Computed values

formula  space group  system  theory  remark  vacuum work function [eV]  experimental value
IrMoZrHf(110)  No. 216  6.9 Å film  TASK  -  3.93  -
In3AsS2(100)  No. 71  7.9 Å film  TASK  doubtful  4.43  -
Rh4Ir(110)  No. 87  8.5 Å film  LDA  -  4.70  -
InAl8  I4/mmm  (001) surface, 8.0 Å film  TASK  -  4.23  -
4Hb-TaS2  No. 194  ultrathin sheet, 1 layer  rVV10  -  5.18  TaS2 (P-3m1): work function = 5.2 eV
NbScP(010)  No. 62  7.1 Å film  HSE06  -  3.70  -
Ga2In4Sr3(010)  No. 12  7.3 Å film  optB88-vdW  -  3.69  -
AuCuF6  P21/c  (010) surface, 11.0 Å film  GGA-PBEsol  -  8.52  -
HfYP2(11-20)  No. 166  3.8 Å film  LDA  -  3.66  -
ordered NbW0.2Mo0.8(101)  No. 123  6.3 Å film  HSE06  -  3.66  -
AlAu2Ca(11-20)  No. 166  4.5 Å film  SG4  -  2.99  -
Zn4Cu2Y3(001)  No. 12  7.6 Å film  r2SCAN+SOC  -  3.67  -
Pt2Pd8Bi  C2/m  (100) surface, 13.8 Å film  LDA  -  5.44  -
PdSc3Ge3(001)  No. 12  12.3 Å film  HSE06  -  3.59  -
Ga2CaSr2Ge2(010)  No. 71  6.9 Å film  GGA-PBEsol  -  3.35  -
Al2PtBa(001)  No. 63  11.0 Å film  HSE06  -  3.33  -
Cu5Si(10-10)  No. 189  3.8 Å film  LDA  -  4.56  -
Bi2Y2Ba2S(100)  No. 139  7.7 Å film  HSE12s  -  2.75  -
Ga2Ni4Sr(101)  No. 140  10.5 Å film  r2SCAN+rVV10  -  3.46  -
IrZrBa(100)  No. 129  11.7 Å film  vdW-DF3-opt1  -  2.97  -
Pt4HfS2Se8  -  substitutional Br impurity at the Se site (site 6 of 8) in a sheet, 1 in 16  r²SCAN  doubtful  4.86  -
Rh2ZnSn4  R-3m  (10-11) surface, 11.1 Å film  r2SCAN+D3(BJ)-ATM  -  4.47  -
InPt2Y  -  (010)-cut slab, about 9 Å thick (on the ordered crystal's own axes), with Cd for the outermost In  r²SCAN  -  4.16  -
InTi2N(11-20)  No. 194  7.6 Å film  HSE06  -  3.38  -